Calculated properties

r2SCAN+rVV10 gives KSbF6 (P4_2/mcm, No. 132) a formation energy from the elements of -2.80 eV/atom.
GGA-PBE gives WRb2Se4 (C2/m, No. 12) a formation energy from the elements of -0.84 eV/atom.
r2SCAN+U predicts that Ba2VO4 (I4/mmm) has a formation energy from the elements of -2.94 eV/atom.
r2SCAN+rVV10 predicts that CdLiPS4 (I-4, No. 82) has a formation energy from the elements of -0.74 eV/atom.
r²SCAN gives Ni4MgLaB4 (C2, No. 5) a formation energy from the elements of -0.36 eV/atom.
r²SCAN predicts that TcH (P6_3/mmc, No. 194) has a formation energy from the elements of -0.08 eV/atom.
As measured, FeMg2H6 (Fm-3m) has a formation enthalpy of -232 kJ/mol (from the van 't Hoff equation). r²SCAN gives FeMg2H6 (P-3m1, No. 164) a formation energy from the elements of -0.19 eV/atom.
r²SCAN gives MoNaF6 (Fm-3m, No. 225) a formation energy from the elements of -2.84 eV/atom.
GGA-PBE predicts that SnPSe3 (P2_1/c, No. 14) has a formation energy from the elements of -0.26 eV/atom.
r2SCAN+U predicts that AlNi2LiO4 (I4/mmm, No. 139) has a formation energy from the elements of -2.08 eV/atom.
GGA-PBE gives Hg3La (P6_3/mmc, No. 194) a formation energy from the elements of -0.45 eV/atom.
GGA-PBEsol predicts that SnLi8Si (P4/m, No. 83) has a formation energy from the elements of -0.29 eV/atom.
r²SCAN predicts that LiCsSO4 (F-43m, No. 216) has a formation energy from the elements of -2.05 eV/atom.
r2SCAN+U gives Rb4Mn3F12 (Cmmm) a formation energy from the elements of -3.01 eV/atom.
r²SCAN predicts that TlRaCl3 (Pnma) has a formation energy from the elements of -2.16 eV/atom.
HSE06+D3 gives ScOF (Pca2_1, No. 29) a formation energy from the elements of -3.93 eV/atom.
r²SCAN gives TaCaS3 (Cmcm, No. 63) a formation energy from the elements of -1.45 eV/atom.
r²SCAN predicts that ReLaN3 (R-3c, No. 167) has a formation energy from the elements of -0.94 eV/atom.
r2SCAN+rVV10 predicts that MgLi2GeO4 (P2/m, No. 10) has a formation energy from the elements of -2.35 eV/atom.
r²SCAN predicts that BeLu2O4 (Fddd, No. 70) has a formation energy from the elements of -3.46 eV/atom.
r²SCAN predicts that AlZnSc (P-62m, No. 189) has a formation energy from the elements of -0.43 eV/atom.
r²SCAN predicts that Cr2MoC2 (Cmcm, No. 63) has a formation energy from the elements of 0.07 eV/atom.
r2SCAN+U predicts that Mn3Tl2F12 (R-3m, No. 166) has a formation energy from the elements of -2.55 eV/atom.
In the lab, MgO (NaCl type, Fm-3m) shows a formation enthalpy of -601.7 kJ/mol (298 K). r²SCAN predicts that MgO (F-43m, No. 216) (spin-restricted) has a formation energy from the elements of -2.85 eV/atom.
r²SCAN gives Sr2CaF6 (P-3m1) a formation energy from the elements of -4.23 eV/atom.
r2SCAN+rVV10 gives LiYTe2 (P-421m) a formation energy from the elements of -1.49 eV/atom.
PBE+U predicts that Ni7O8 (P4/mmm, No. 123) has a formation energy from the elements of -1.03 eV/atom.
GGA-PBE predicts that Li6OS2 (Fm-3m) has a formation energy from the elements of -1.33 eV/atom.
r²SCAN predicts that LiNaB2O4 (P2_1/c, No. 14) has a formation energy from the elements of -2.47 eV/atom.
r2SCAN+U predicts that CrWO3 (R32) has a formation energy from the elements of -1.96 eV/atom.
Measurements on BaCl2Ba(OH)2(H2O)4 (phase not stated) find a formation enthalpy of -3037.6 kJ/mol, or -1.5741 eV/atom (298 K). r2SCAN+rVV10 predicts that Ba(OH)Cl·2H2O (P4/nmm, No. 129) has a formation energy from the elements of -1.63 eV/atom.
r²SCAN predicts that CdRh2Mg (Fm-3m, No. 225) has a formation energy from the elements of -0.28 eV/atom.